According to AM05, AlNiCoAs (010) [Pmc21, orthorhombic] (d_slab = 11.4 Å) (remark: doubtful: it includes the strain energy of another functional's geometry) has an E_surf of 2.45 J/m². As measured, WTe2 (Pmn21) has a = 6.282, b = 3.496 Å (orthorhombic Td, (literature setting, quoted experimental lattice constant, on the paper's own axes) and a density of 9.4 g/cm³. At the PBE+D3(BJ) level, orthorhombic WTe2 shows a unit-cell parameter a of 3.481 Å, a cell parameter along the b axis of 6.259 Å, a lattice parameter c of 13.51 Å, a mass density of 9.903 g/cm^3, an average nearest-neighbor distance ⟨dNN⟩ of 2.740 Å and an average spacing between adjacent layers of 6.757 Å.